Calculated properties

Crystal  Space group  Case  Method  Remark  Result  experiment
Zr-Ni-Ag compound Zr₂Ni₂Ag  P4/mbm, No. 127  (221) slab, no spin  r2SCAN meta-GGA  -  surface energy 1.88 J/m²  -
rubidium lithium yttrium fluoride (Rb₂LiYF₆)  Fm-3m, No. 225  (111) slab  HSE06, as a correction to r2SCAN  about 1.4 eV more on a face of like energy  electron affinity χ calculated with HSE06 -0.67 eV; IP (HSE06, most stable facet) 8.68 eV  -
protactinium molybdenum oxide (PaMoO₅)  C2/c, No. 15  -  HSE06 hybrid DFT  -  theoretical band gap 1.32 eV  -
hafnium niobium oxide (Hf₃NbO)  Pm-3m, No. 221  (111) slab  r2SCAN+rVV10  -  surface energy 2.26 J/m²  -
Ba₃Si₂As₄(001) surface  C2/c, No. 15  -  r2SCAN+rVV10  -  ionization energy 3.92 eV  -
AgSn3Te4  P2/c  -  HSE06 hybrid DFT  -  theoretical band gap 0.00 eV  -
PrNi2Ge2  I4/mmm  -  r2SCAN meta-GGA  -  E_f -0.70 eV per atom  -
infinite-layer SrCuO₂  -  -  r2SCAN+U  -  total magnetic moment per atom 0.00 μB/atom  -
In-Pb-Bi compound InPb₃Bi  P2₁/m, No. 11  -  r2SCAN meta-GGA  -  ρ(300 K) 79.8 uOhm cm  -
Ag₄MgZn₇In₄Te₁₆  I-4, No. 82  -  HSEsol  -  calculated density 5.79 g cm⁻³; energy relative to the most stable decomposition products 10 meV/atom  -
B2 NiGa(111) surface  Pm-3m, No. 221  no spin  r2SCAN meta-GGA  -  surface energy 1.42 J/m²  -
Sr₂TeF₂  I4/mmm, No. 139  -  r2SCAN meta-GGA  -  rigidity modulus 27 GPa; elastic modulus (E) 68 GPa  -
P₄O₇(20-1) surface  P2₁/c, No. 14  -  r2SCAN+rVV10  -  surface energy 0.17 J/m²  -
palladium selenide (Pd₈Se)  I4/mmm, No. 139  -  r2SCAN meta-GGA  with most of the surface rearranged  elongation of the equilibrium crystal shape 1.01; mean specific surface energy of the Wulff polyhedron 1.16 J/m²; energy of formation for a particle 5 nanometres in size 0.115 eV per atom; Wulff shape sphericity Ψ 0.96  -
Ca₂PI  R-3m, No. 166  -  a fit to the RPA's screening (on r2SCAN's bands)  -  inverse range of the dielectric screening 1.19 Å⁻¹  -
cubic BaSnO3  Pm-3m  -  HSE06 hybrid DFT  -  theoretical direct band gap 2.93 eV  smallest direct gap 3.1 eV (cubic perovskite, single crystal, optical transmission)
AuPS₄  P-1, No. 2  -  r2SCAN+rVV10  -  E_f -0.18 eV per atom  -
InSbS₄(001) surface  P2/m, No. 10  -  r2SCAN+rVV10  -  ionization energy 6.61 eV  -
AgGa₂AsSe₂(001) surface  I-4m2, No. 119  -  r2SCAN+rVV10  -  surface energy 0.46 J/m²  -
MoFe2B4  Immm  (112) surface  RPBE  -  nitrogen adsorption energy calculated with the RPBE functional -0.28 eV  -
AgCuHgSiSe4  I-4  interstitial F  the study of a defect (r2SCAN, against HSE06's band edges)  -  E_form (mid-gap Fermi level, growth conditions favoring the defect) 1.78 eV; interstitial E_f at E_F = E_g/2 (elemental chemical potential) -2.29 eV  -
YNi2Ga  Pnma  -  r2SCAN+rVV10  -  total magnetic moment per atom 0.00 μB/atom  -
InI₂Br  P1, No. 1  -  r2SCAN+rVV10  -  rigidity modulus 8 GPa; elastic modulus (E) 20 GPa  -
half-Heusler MgCuBi  -  -  DFT (PBEsol)  -  average volume per atom 21.2 Å3/atom  -
Ta₆Fe₇ μ phase(10-14) surface  -  -  r2SCAN meta-GGA  -  surface energy 3.07 J/m²  -
bismuth scandium telluride (BiSc₃Te₂)  Immm, No. 71  -  HSE06 hybrid DFT  -  theoretical band gap 0.00 eV  -
copper mercury aluminum selenide (CuHg₂AlSe₄)  I-4, No. 82  -  HSE06+D3  -  theoretical band gap 0.99 eV  -
strontium copper scandium sulfide (SrCuScS₃)  Cmcm, No. 63  -  DD-RSH-CAM with spin-orbit coupling  -  theoretical difference between the lowest direct and fundamental band gaps (E_dir − E_g) in DD-RSH-CAM 0.26 eV  -
magnesium cadmium zinc sulfide (Mg₂CdZn₂S₅)  I-4m2, No. 119  -  r2SCAN+rVV10  -  theoretical band gap 2.80 eV  -
In  I4/mmm  no spin  r2SCAN meta-GGA  -  E_f 0.00 eV per atom  -
cadmium rhenium oxide (CdRe₂O₈)  P-3m1, No. 164  -  G₀W₀@r2SCAN (with r2SCAN's spin-orbit coupling added)  -  theoretical direct bandgap E_g,dir (G0W0 with SOC) 7.08 eV; theoretical offset of the smallest direct gap above the band gap in G0W0 with SOC 0.06 eV  -
Cu₂ZnSiTe₂S₂  C2, No. 5  substitutional In impurity at the Si site  the study of a defect (r2SCAN, against HSE06's band edges)  -  E_form (mid-gap Fermi level, growth conditions favoring the defect) 0.47 eV  -